With DFT-r2SCAN, we obtain for Ga₂GeO₅ (I4₁/amd) a r2SCAN-BTE κl ∥ a at 300 K of 5.53 W/m·K, a phonon thermal conductivity along b at 300 K from r²SCAN Boltzmann transport calculations of 5.53 W/m·K, a phonon thermal conductivity along the c axis at 300 K from r2SCAN Boltzmann transport calculations of 2.20 W/m·K, a mean free path above which phonons carry half of the heat at 300 K (Boltzmann transport, r²SCAN) of 6.1 nm, an average lattice thermal conductivity κL at 300 K without isotope scattering (Boltzmann transport equation, r2SCAN) of 4.43 W/m·K and a four-phonon scattering rate of heat-carrying phonons normalized to their total rate at 300 K (Boltzmann equation, r2SCAN functional) of 18.2 %.
Calculations on Sc₂OsPd (Fm-3m) with r2SCAN+rVV10 yield a magnetization M of 0.0 μ_B/atom.
With DFT-r2SCAN, we obtain for Y₃SnSe₂ (C2/c) a V/N of 26 Å³ per atom.
Calculations on ZnCrF₅ (P-1) with r2SCAN+U yield a shear elastic modulus of 29 GPa and a Young modulus of 72 GPa.
With Boltzmann equation in r2SCAN, we obtain for AlVO4 (P-1) an off-diagonal share of the lattice thermal conductivity at 600 K from r2SCAN Boltzmann transport of 24.31 %, a max-to-min anisotropy ratio of the phonon thermal conductivity at 600 K from r²SCAN BTE calculations of 1.30, a minimum over directions of the lattice thermal conductivity κl at 600 K from r2SCAN Boltzmann transport of 3.58 W/m·K, an average phonon linewidth-to-frequency ratio at 600 K from the Boltzmann transport equation with r2SCAN of 3.05 % and a r2SCAN direction-averaged lattice thermal conductivity κL at 600 K of 4.13 W/m·K.
When CdTe (F-43m) is measured, the volume is 34.01 Å³/atom (diffraction). With HSEsol, we obtain for zinc-blende CdTe (F-43m) a V/N of 34 Å³ per atom.
In experiments on Y2O3 (Ia-3), the band gap is 5.6 eV (approximate value) and the band gap is 5.5 eV. Calculations on monoclinic Y2O3 (C2/m) with DFT-HSE06 yield a calculated minimum direct band gap of 5.82 eV and a calculated band gap with SOC of 5.60 eV.
Calculations on Y6MgNi2 (Immm) with G0W0 from r2SCAN yield a G0W0 electron lifetime at 2 eV of 3.3 fs, a G0W0 electron inelastic scattering length at 2 eV of 0.5 nm, a G0W0 electron inelastic scattering length at 5 eV of 0.2 nm, a τh at 2 eV (G₀W₀) of 4.2 fs and an inelastic mean free path (IMFP) of 2 eV holes from G₀W₀ of 0.3 nm.
Calculations on Y2CuTe (Cmcm) with Eliashberg theory (on r2SCAN's linear response, with PBEsol's spin-orbit correction) yield a r2SCAN λ⟨ω²⟩ with spin-orbit correction where applied of 48 meV² and an α²F-weighted log-average phonon energy from r2SCAN, including any correction for SOC of 7.7 meV.
Calculations on Ti8C3N2 (C2/m) with DFT-r2SCAN yield a r2SCAN electron-phonon resistivity at 300 K in the lowest-resistivity direction, including any SOC correction of 26.82 micro-ohm cm.
With DFT-r2SCAN, we obtain for the (011) surface of FeNiAl5 (Amm2) (no spin) a γ_surf of 1.6 J/m^2.
Calculations on Ag₂CdSiTeS₃ (Cm) with B3LYP, of the electrons alone, at long wavelengths yield a linear birefringence of 0.106 and a n of 2.457.
With r2SCAN+DMFT at 600 K with a fixed double counting, we obtain for Fe₅Co₄ (I4/mmm) (double counting: fixed, kelvin: 600, wavelength: 250) an Eg from paramagnetic DMFT optics of 0.0 eV, a DMFT reflectance at 250 nm of 51 %, an absorption coefficient at a wavelength of 250 nm from dynamical mean-field theory of 123.8 per μm, a DMFT optical conductivity integrated up to 0.5 eV, normalized to the band-structure value of 61 %, a DMFT solar absorptance of a flat metal surface of 28 % and a T_vis of a 10 nm metal film from DMFT of 19 %.
Calculations on RaGe₇N₁₀ (Pc) with DFT-r2SCAN yield a high-frequency dielectric constant ε∞ (r2SCAN) of 4.75.
Calculations on V₅GaC₂ (P6₃/mmc) with r2SCAN+rVV10 yield a mean imaginary relative permittivity ε″ due to interband transitions in the 800–2500 nm range of 37.6, a spectrally averaged (700–1350 nm) volume-normalised absorption of a small nanosphere in water of 4.0 μm² per μm³ and a spectrally averaged (400–700 nm) volume-normalised absorption of a small nanosphere in water of 11.6 μm² per μm³.
With HSE06+D3, we obtain for Sb₂TeSe₂ (R3m) a calculated minimum direct band gap of 0.47 eV, a crystal density of 6.53 g/cm^3 and an energy relative to competing phases of 7 meV per atom.
With DFT-HSE06, we obtain for GaSiO₃ (I4₁/a) a calculated electronic band gap of 4.4 eV.
Calculations on ordered In₀.₅Ga₀.₅Se₀.₅S₀.₅ (P-3m1) with DFT-HSE06 yield a calculated minimum direct band gap of 1.70 eV.
Calculations on CaPtF₆ (R-3) with DFT-HSE06 yield a calculated electronic band gap of 4.8 eV.
With DFT-r2SCAN, we obtain for Ho₃RuC₄ (C2/m) (remark: 4f moments left out) a magnetization M of 0.0 μ_B/atom.
Calculations on Heusler YPd₂In with isotropic Eliashberg theory in r2SCAN yield a Tc obtained from the isotropic Eliashberg equations with the r²SCAN functional of 1.4 K.
Calculations on the (100) surface of PdAsSe (P2₁3) with DFT-PBEsol yield an E_vac − EF of 4.9 eV.
With r2SCAN+rVV10, we obtain for Cu₅Sn₂Te₇ (C2) a bulk modulus B0 of 57 GPa.
Calculations on V₇Zn (R-3m) with DFT-r2SCAN yield an E_f of 0.0 eV per atom.